According to RPBE, Se4SnZr (1 1 0) (space group Imma) (5.4 Å film) has an E_vac − E_CBM of 4.70 eV. According to GGA-PBEsol, Al2AsP (11-20) (space group P3m1) (9.8 Å film) (remark: doubtful: it includes the strain energy of another functional's geometry) has a surface energy γ of 0.80 J/m2. At the GGA-PBEsol level, C11b Si2W shows a cell parameter a of 3.202 Å, a c-axis lattice parameter of 7.818 Å, a calculated density of 9.945 g/cm3, a mean distance to the closest neighbouring atom of 2.596 Å and a min. internuclear distance of 2.589 Å. When it is measured, a = 3.211 Å and the density is 9.9 g/cm³ (C11b). At the r²SCAN level, B3Ca4LiN6 (space group Im-3m) shows an average ε∞ of 4.095, a directionally averaged long-wavelength refractive index of 2.023 and a ne − no of 0.000. At the r²SCAN level, Th2Zn (space group I4/mcm) shows a mean atomic volume of 26.9 A^3/atom. Experimentally, it has a volume of 27.33 Å³/atom (diffraction). At the GGA-PBEsol level, a neutral Cu interstitial defect in alpha-quartz O2Si (27-atom cell) shows a largest host-atom relaxation distance of 0.640 Å. At the r²SCAN level, a neutral In vacancy in ScInO3 (space group R-3) (40-atom cell) shows a cell spin magnetic moment of 3 μ_B and a maximum spin magnetic moment on a single atom of 0.597 μ_B. According to MACE-MPA-0 (machine-learned potential), Bi substituting for Se (site 3 of 4) in TaNbW2Se8 (space group Pmm2) (1 in 16) (remark: doubtful: it includes the strain energy of another functional's geometry) has a substitutional energy of 1.84 eV. According to PBE+D3(BJ), a sheet of ZrSSe (space group P3m1) (4 layers) has a mean distance to the closest neighbouring atom of 2.596 Å, a thickness d from the bottommost to the topmost atom of 20.74 Å and an avg. interlayer spacing of 5.894 Å. At the WC level, wurtzite AlP (11-20) (5.8 Å film) (remark: doubtful: it includes the strain energy of another functional's geometry) shows a surface energy γ of 0.98 J/m2. According to r²SCAN, Pb replacing Al (site 2 of 3) in Al5As6In (space group P-3m1) (5% Pb) has a near-Fermi-level density of states (DOS, window half-width ≈ 0.4 eV) of 0.234 states/eV per atom. At the r²SCAN level, the (010) surface of Sc2Pt3Si2 (space group Pbam) (13.0 Å film) shows a surface energy γ of 1.95 J/m2. According to HSE, the (100) surface of rutile GeO2 (space group P42/mnm) (9.0 Å film) has a computed minimum direct band gap of 3.701 eV. Measurements on bulk GeO2 (rutile, P42/mnm) find a band gap of 4.68 eV. At the GGA-PBEsol level, N substituting for O (site 3 of 3) in α-CdSO4 (space group Pmn21) (1 in 16) shows a cell spin magnetic moment of 1 μ_B and a maximum spin magnetic moment on a single atom of 0.452 μ_B. At the PBE+D3(BJ) level, a neutral Na vacancy in NaI (space group Fm-3m) (32-atom cell) shows a computed largest eigenvalue gap in the neighborhood of the Fermi level of 3.813 eV and a computed occupied-unoccupied gap of 0.000 eV. In the lab, undoped NaI (Fm-3m) shows a band gap of 5.96 eV (from Wannier series limit, n=1 and 2 lines, optical exciton series). According to GGA-PBE, O4TaW (1 0 0) (space group P-421m) (9.9 Å film) has a surface energy γ of 1.08 J/m2. At the SevenNet-l3i5 (machine-learned potential) level, Mg4ZnCdO6 (space group Cm) shows an aggregate shear-wave velocity VS of 3.161 km s⁻¹ and a Debye temperature from elastic wave velocities of 449.7 K. At the DFT-LDA level, a 2D sheet of 4H-CdI2 (2 layers) shows a harmonic average of the effective mass of holes over crystal directions of 0.596 mₑ. At the MACE-MPA-0 (machine-learned potential) level, the (100) surface of SnGeO4 (space group I-4m2) (3.9 Å film) shows a surface energy γ of 0.61 J/m2. At the HSE06@PBE level, w-BN (11-20) (space group P63mc) (5.1 Å film) shows a computed band gap Eg of 5.43 eV. Experiment gives bulk BN (phase not stated) a band gap of 6.4 eV (300 K, indirect). At the PET-OMAD-S (machine-learned potential) level, GePd6Si2 (space group P-6) shows a formation energy per atom of -0.72 eV atom⁻¹. According to GGA-PBEsol, the (11-20) surface of Pb4SnS2Te3 (space group R-3m) (8.8 Å film) has a surface energy γ of 0.29 J/m2. According to r²SCAN, FeB-type SiTh has a near-Fermi-level density of states (DOS, window half-width ≈ 0.4 eV) of 0.658 states/eV per atom. At the GGA-PBEsol level, FeGe2 (space group I4/mcm) (remark: not the ground state) shows a magnetic moment of 0.35 Bohr magnetons per atom. At the PBEsol0 level, Mg3O4Zn (space group R-3m) shows a computed largest eigenvalue gap in the neighborhood of the Fermi level of 5.827 eV and a computed occupied-unoccupied gap of 5.827 eV. At the DFT-LDA level, a sheet of Hf4SeS7 shows a mean distance to the closest neighbouring atom of 2.523 Å, a thickness d from the bottommost to the topmost atom of 3.059 Å, a cell parameter a of 7.178 Å, a mean interatomic distance between sulfur and its 3 nearest neighbouring atoms of 2.516 Å and a mean interatomic distance between selenium and its 3 nearest neighbouring atoms of 2.646 Å. At the GGA-PBEsol level, CHf4N3 (space group C2/m) (remark: without LO-TO splitting) shows a top zone-centre optical mode of 638 cm-1. At the r²SCAN level, MnO (space group R-3m) shows a maximum spin magnetic moment on a single atom of 4.173 μ_B. When it is measured, the ordered moment is 4.61 μB (for Mn, 2 K, neutron powder diffraction). According to r²SCAN, Al2GaIn3N6 (0 1 0) (space group Cm) (5.0 Å film) has an ionization energy of 5.12 eV. According to GGA-PBE, Al2CS (11-20) (space group R3m) (10.4 Å film) has an E_vac − E_CBM of 3.82 eV. According to GGA-PBEsol, ε-NTi2 (space group P42/mnm) has a near-Fermi-level density of states (DOS, window half-width ≈ 0.4 eV) of 0.503 states/eV per atom. At the rev-vdW-DF2 level, a sheet of PdBr2 (space group R-3m) (2 layers) shows a workfunction of 5.66 eV.